Calculations on a Sb substitutional on As (SbAs) (site 1 of 6) in InGaAl4As6 (space group P3m1) (1 of 24 replaced) with HSE06 hybrid DFT yield a computed widest band gap in the vicinity of the Fermi level of 1.348 eV and a computed E_LUMO − E_HOMO of 1.348 eV.
With HSE06+D3(BJ), we obtain for Ni substituting for Ga in hexagonal GaTe (space group P63/mmc) (1 in 16) a computed widest band gap in the vicinity of the Fermi level of 0.355 eV and a computed E_LUMO − E_HOMO of 0.000 eV. Measurements on GaTe (P63/mmc) find a smallest direct gap of 1.45 eV (film, optical transmission).